Calculated properties

GW (G0W0@r2SCAN) gives TiPt$_{2}$Se$_{5}$Te (Cm) (with the lattice vectors of ZrPt$_{2}$Se$_{5}$Te) a theoretical E$_{gap}$ of 0.91 eV.
DFT-HSE06 predicts that LiCuGa$_{2}$Se$_{4}$ (I$\bar{4}$2m) (-0.5% [100] uniaxial strain) has a theoretical E$_{gap}$ of 1.61 eV.
HSEsol predicts that PtPdSi (F$\bar{4}$3m) has a theoretical E$_{gap}$ of 0.00 eV.
DFT-HSE06 gives RbKAuAs (P2$_{1}$/m) a theoretical E$_{gap}$ of 1.60 eV.
Experiment gives unstrained As2Se3 (amorphous) an optical gap of 1.7 eV (optical absorption edge). HSE06+D3 gives As$_{2}$Se$_{3}$ (P$\bar{3}$m1) (+2.4% biaxial strain parallel to (0001)) a theoretical E$_{gap}$ of 0.74 eV.
MGGAC gives Li$_{2}$TlAlSe$_{2}$S$_{2}$ (C2) a theoretical E$_{gap}$ of 2.10 eV.
HSE03 gives YPd (Cmcm) (uniaxially strained by +2.4% along [010], zero transverse strain) a theoretical E$_{gap}$ of 0.00 eV.
AM05+SOC gives RbKTe$_{5}$ (Cm) a theoretical E$_{gap}$ of 0.00 eV.
As measured, unstrained BN (hexagonal, P63/mmc) has a band gap of 6.4 eV (approximate). DFT-HSE06 gives w-BN (P63mc) (-2.4% uniaxial strain along [11-20]) a theoretical E$_{gap}$ of 6.33 eV.
PBE0 gives Cd$_{5}$S$_{2}$SeTe$_{2}$ (R3m) a theoretical E$_{gap}$ of 1.46 eV.
DFT-HSE06 gives Ga$_{4}$BAs$_{5}$ (I$\bar{4}$m2) (+2% [100] uniaxial strain) a theoretical E$_{gap}$ of 1.04 eV.
HSE03 gives Zn8Al (I4/mmm) a theoretical E$_{gap}$ of 0.00 eV.
DFT-r2SCAN predicts that ScCu$_{2}$YO$_{4}$ (P$\bar{3}$m1) (with the lattice vectors of ScCu$_{2}$InO$_{4}$) has a theoretical E$_{gap}$ of 2.67 eV.
M06 predicts that GaCl$_{2}$I (P$\bar{1}$) (pressurized to 2 GPa) has a theoretical E$_{gap}$ of 4.76 eV.
DFT-r2SCAN gives Au$_{5}$InAl$_{4}$ (P4/mmm) a theoretical E$_{gap}$ of 0.00 eV.
HISS+SOC predicts that CsRbCa2Bi2 (P4mm) has a theoretical E$_{gap}$ of 1.22 eV.
Experiment gives unstrained AlSb (F-43m) a band gap of 1.6 eV. WC predicts that AlSb (F-43m) (+2% uniaxial strain along [110], other dimensions held) has a theoretical E$_{gap}$ of 1.04 eV.
HSEsol gives YCu2Ga3 (P6/mmm) a theoretical E$_{gap}$ of 0.00 eV.
DFT-r2SCAN gives Cu$_{5}$ZnAl$_{2}$ (Cmmm) (with the lattice vectors of Ni$_{5}$ZnAl$_{2}$) a theoretical E$_{gap}$ of 0.00 eV.
HISS gives ZnCd$_{3}$S$_{4}$ (P$\bar{4}$3m) a theoretical E$_{gap}$ of 2.80 eV.
DFT-HSE06 gives ZrWCoSi$_{2}$ (F222) a theoretical E$_{gap}$ of 0.00 eV.
SOGGA11 predicts that LaLuS$_{2}$ (P4/mmm) has a theoretical E$_{gap}$ of 0.00 eV.
Measurements on Ga2O3 (C2/m) find an optical gap of 4.92 eV (the energy of the lowest exciton, at an unstated temperature, by spectroscopic ellipsometry, on a single crystal). DFT-HSE06 predicts that beta-Ga$_{2}$O$_{3}$ (C2/m) (+3% biaxial strain parallel to (010)) has a theoretical E$_{gap}$ of 3.68 eV.
DFT-HSE06 gives Ga$_{7}$P$_{3}$As$_{2}$Sb$_{2}$ (R3m) (applied [11$\bar{2}$0]–[0001] shear of +3.6%) a theoretical E$_{gap}$ of 0.31 eV.